Simulation summary

scheelite strontium tungsten oxide, pressure: 6 GPa; DFT-PBE (remark: without LO-TO splitting); highest optical phonon frequency at Γ: 917 cm⁻¹; vs observed: SrWO4 (I41/a) at ambient pressure: highest zone-centre phonon = 921 cm⁻¹ (room-temperature Raman scattering)
monoclinic ordered Sn0.25Si0.75O2 (space group C2), (001) biaxial strain, ε = +2%; DFT-PBE; distance from silicon to the furthest atom in its first coordination sphere: 1.641 angstrom; (001) out-of-plane strain: -0.120 %
tetragonal Sr2CuCl4I2 (space group I4/mmm); DFT-r2SCAN; N(E) within ~0.2 eV of E_F: 0.474 states/eV per atom
orthorhombic LiCaN (space group Pnma), (001) biaxial strain, ε = -2%; DFT (LDA); computed minimum direct band gap: 1.569 eV